First-principles data

* LiMoN₂ (#160): r2SCAN+rVV10 mean atomic volume 9.5 Å³/atom
* Ca2YPt (P21/c): r²SCAN mean atomic volume 30.9 Å³/atom
* K₂H₂TeO₅ (#12): r²SCAN mean atomic volume 14.3 Å³/atom
* RhGeTe (Pbca): r2SCAN+rVV10 mean atomic volume 19.6 Å³/atom
* Li₂PtAl (#216): r²SCAN mean atomic volume 13.6 Å³/atom; vs measured: volume 13.47 Å³/atom (diffraction)
* BaNi₂Zn (#166): r²SCAN mean atomic volume 20.6 Å³/atom
* Y3PbB (Pm-3m): r²SCAN mean atomic volume 25.6 Å³/atom
* CrB-type LaGa: r²SCAN mean atomic volume 28.0 Å³/atom
* BaRhIn₃ (#221): r²SCAN mean atomic volume 27.7 Å³/atom
* Nb6Mo3O18(SeO3)4(SeO4)2 (Cm): HSE06+D3 mean atomic volume 14.0 Å³/atom
* ordered Zr₀.₅Ti₀.₅NBr (#13): r2SCAN+rVV10 mean atomic volume 19.9 Å³/atom
* Y₂Ni₂O₇ (#227): r²SCAN mean atomic volume 10.7 Å³/atom